Computed values

TiNbVN3 (Imm2); TPSS; density of states within about 0.2 eV of the Fermi level 0.485 states/eV per atom; spin polarisation near the Fermi level 13.68 %; largest spin moment on one atom 1.080 μB
Ni3Cu3Sn2 (Pmm2), +3% biaxial strain in the (100) plane; vdW-DF; density of states within about 0.2 eV of the Fermi level 0.551 states/eV per atom
rhombohedral BAlPSb (R3m), under 4 GPa; RPBE+SOC; density of states within about 0.2 eV of the Fermi level 0.305 states/eV per atom; mean Fermi velocity 9.412 10⁵ m/s
TaNbN2 (Pmm2); DFT (PBE); density of states within about 0.2 eV of the Fermi level 0.060 states/eV per atom
Li6CSe (P-6m2); optB86b-vdW; density of states within about 0.2 eV of the Fermi level 0.101 states/eV per atom
cubic indium(II) sulfide (Pm-3m); DFT (PBE); density of states within about 0.2 eV of the Fermi level 0.246 states/eV per atom; mean Fermi velocity 10.81 10⁵ m/s
hexagonal Ru7Ir3 intermetallic (P-6m2); DFT-LDA; density of states within about 0.2 eV of the Fermi level 0.820 states/eV per atom
Ta3Mo3N4 (P4mm), -0.5% uniaxial strain along [110]; r2SCAN meta-GGA; density of states within about 0.2 eV of the Fermi level 0.298 states/eV per atom; energy relative to the unstrained cell 0.569 meV/atom; uniaxial stress, positive in tension -3.205 GPa
rhombohedral nickel gold zinc germanide NiAuZn2Ge2 (R3m), using the PtAuZn2Ge2 cell parameters; DFT (PBEsol); density of states within about 0.2 eV of the Fermi level 0.389 states/eV per atom
rock-salt InAs (Fm-3m); DFT-LDA; density of states within about 0.2 eV of the Fermi level 0.551 states/eV per atom; mean Fermi velocity 8.730 10⁵ m/s; shear modulus (Hill average) 31.64 GPa; Young's modulus (Hill average) 83.33 GPa; elastic constant C11 159.2 GPa; elastic constant C12 34.10 GPa [lab value: InAs (F-43m): shear modulus = 28 GPa, Young's modulus = 76 GPa (polycrystal)]
rhombohedral TaTiCSi (R3m); r2SCAN meta-GGA; density of states within about 0.2 eV of the Fermi level 0.569 states/eV per atom; mean Fermi velocity 4.565 10⁵ m/s
alpha-elemental tantalum; RPBE; density of states within about 0.2 eV of the Fermi level 1.360 states/eV per atom; mean Fermi velocity 5.787 10⁵ m/s; shear modulus (Hill average) 68.56 GPa; Young's modulus (Hill average) 184.2 GPa; elastic constant C11 268.7 GPa; elastic constant C12 159.1 GPa [lab value: shear modulus = 68.65 GPa, Young's modulus = 185 GPa (bcc, 293 K), C11 = 266 GPa (bcc, 298 K), C12 = 154.5 GPa (bcc, 298 K)]
tetragonal gold antimonide Au2Sb (P4/nmm); DFT (PBE); density of states within about 0.2 eV of the Fermi level 0.443 states/eV per atom
B2 RuTi; optB88-vdW; density of states within about 0.2 eV of the Fermi level 0.273 states/eV per atom; mean Fermi velocity 7.023 10⁵ m/s; shear modulus (Hill average) 105.3 GPa; Young's modulus (Hill average) 272.2 GPa; elastic constant C11 416.4 GPa; elastic constant C12 120.2 GPa
hexagonal chromium(III) phosphide (P63/mmc); LDA (VWN); density of states within about 0.2 eV of the Fermi level 0.607 states/eV per atom; mean Fermi velocity 3.557 10⁵ m/s
BaCaNb2O6 (Pmm2); DFT (PBE); density of states within about 0.2 eV of the Fermi level 0.245 states/eV per atom
monoclinic ordered Ga0.5In0.5P0.5Sb0.5 (C2/m), using the GaInAsSb cell parameters; DFT (PBEsol); density of states within about 0.2 eV of the Fermi level 0.386 states/eV per atom; mean Fermi velocity 9.992 10⁵ m/s
hexagonal MnCo intermetallic (P-6m2), -3% [0001] uniaxial strain; DFT-LDA; density of states within about 0.2 eV of the Fermi level 1.175 states/eV per atom; mean Fermi velocity 3.378 10⁵ m/s; energy relative to the unstrained cell 15.76 meV/atom; uniaxial stress, positive in tension -17.47 GPa
cubic Li2TlPb intermetallic (Fm-3m); DFT (PBE) (remark: doubtful); density of states within about 0.2 eV of the Fermi level 0.488 states/eV per atom; mean Fermi velocity 9.937 10⁵ m/s
B1 scandium monosulphide; DFT (PBEsol); density of states within about 0.2 eV of the Fermi level 0.508 states/eV per atom; mean Fermi velocity 7.532 10⁵ m/s
rhombohedral ordered Hg3Sb1.5As0.5 (R-3m); r2SCAN+rVV10 (remark: doubtful); density of states within about 0.2 eV of the Fermi level 0.423 states/eV per atom
cubic manganese tin carbide Mn3SnC (Pm-3m), -1% isotropic strain within the (001) plane; DFT (PBEsol); density of states within about 0.2 eV of the Fermi level 0.788 states/eV per atom; spin polarisation near the Fermi level -36.87 %; largest spin moment on one atom 1.088 μB [lab value: Mn3SnC (Pm-3m): ordered moment = 2.3 μB (for Mn, give or take 0.1, the larger of two different Mn moments, at 6 K, by neutron diffraction, on a powder)]
TeMoO6 (P4/mmm); DFT (PBE) (remark: doubtful: the average over energy may be far from the value at the Fermi level itself, and can even change the other way); density of states within about 0.2 eV of the Fermi level 0.125 states/eV per atom
orthorhombic Mn3FePd3Ni intermetallic (Imm2), +1.5% [100] uniaxial strain; DFT (PBE) (remark: not the ground state); density of states within about 0.2 eV of the Fermi level 0.774 states/eV per atom; spin polarisation near the Fermi level -64.96 %; largest spin moment on one atom 3.751 μB